First-principles data

formula	space group	system	experiment	method	remark	cell volume per atom [A^3/atom]
LiZnAuSn	F-43m	-	-	PBEsol	-	17.2
titanium oxide (TiO2)	Pnma, orthorhombic	-	TiO2 (P42/mnm): volume 10.39 Å³/atom (300 K, diffraction)	MACE-MPA-0 (machine-learned potential)	doubtful	17.3
paraelectric LiNbO3	-	(0001) biaxial strain, ε = +1.5%	unstrained LiNbO3 (R-3c): volume 10.29 Å³/atom (diffraction)	PBE	-	11.1
AlTiGeN	P-6m2, hexagonal	at a pressure of 1.5 GPa	-	LDA	-	15.0